Ga2Al2PAs3 (space group Fmm2, no. 42), Si on the As site (Si_As) (site 1 of 2), 1 in every 12 substituted by r2SCAN meta-GGA → calculated maximum gap around the Fermi energy 1.359 eV, calculated energy separation between the highest filled and lowest empty states 0.000 eV
Ba2SrHf2O7 (barium strontium hafnium oxide) (space group I4/mmm, no. 139), neutral Sr-on-Hf antisite defect (Sr_Hf), 24-atom host supercell by GGA-PBEsol → calculated maximum gap around the Fermi energy 3.124 eV, calculated energy separation between the highest filled and lowest empty states 0.000 eV
Zn2GeO4 (space group R-3), neutral O vacancy (site 2 of 4), 42-atom cell by HSE06 hybrid DFT → calculated maximum gap around the Fermi energy 3.359 eV, calculated energy separation between the highest filled and lowest empty states 3.359 eV; vs measured: undoped Zn2GeO4 (R-3): band gap = 4.68 eV
wakefieldite (yttrium orthovanadate) by LAK → calculated maximum gap around the Fermi energy 3.498 eV, calculated energy separation between the highest filled and lowest empty states 3.498 eV; vs measured: band gap = 3.8 eV (zircon, single crystal, optical absorption and reflectance)
Sr3VN3 (strontium vanadium nitride) (space group Cmcm, no. 63), neutral Sr-site vacancy (v_Sr) (site 1 of 2), 28-atom host supercell by evGW0@r2SCAN (remark: doubtful) → calculated maximum gap around the Fermi energy 1.138 eV, calculated energy separation between the highest filled and lowest empty states 1.138 eV
scheelite-type lanthanum arsenate, P on the As site (P_As), 1 in every 10 substituted by HISS+SOC → calculated maximum gap around the Fermi energy 7.457 eV, calculated energy separation between the highest filled and lowest empty states 7.457 eV
SrLaFeSnO6 (space group Pc, no. 7), Al on the Sn site (Al_Sn), 1 in every 4 substituted by HSE06 hybrid DFT (remark: not the ground state) → calculated maximum gap around the Fermi energy 2.722 eV, calculated energy separation between the highest filled and lowest empty states 0.000 eV, cell spin magnetic moment 19 Bohr magnetons, largest atomic spin magnetic moment 4.097 Bohr magnetons
Ga5AlP5Sb (space group Pmm2, no. 25) by DFT-LDA → calculated maximum gap around the Fermi energy 0.653 eV, calculated energy separation between the highest filled and lowest empty states 0.653 eV
barium metavanadate (space group C222, no. 21) by r2SCAN meta-GGA → calculated maximum gap around the Fermi energy 3.142 eV, calculated energy separation between the highest filled and lowest empty states 3.142 eV
Al2WO6 (aluminum tungsten oxide) (space group P-31m, no. 162) by r2SCAN50 → calculated maximum gap around the Fermi energy 6.874 eV, calculated energy separation between the highest filled and lowest empty states 6.874 eV
Cs2MoF5 (cesium molybdenum fluoride) (space group P4/mmm, no. 123), neutral native Cs interstitial (Cs_i), 32-atom host supercell by HSE06 hybrid DFT → calculated maximum gap around the Fermi energy 3.728 eV, calculated energy separation between the highest filled and lowest empty states 0.000 eV
NaBaHgSb (space group F-43m), neutral Hg vacancy, 32-atom cell by r2SCAN+rVV10 → calculated maximum gap around the Fermi energy 1.184 eV, calculated energy separation between the highest filled and lowest empty states 1.184 eV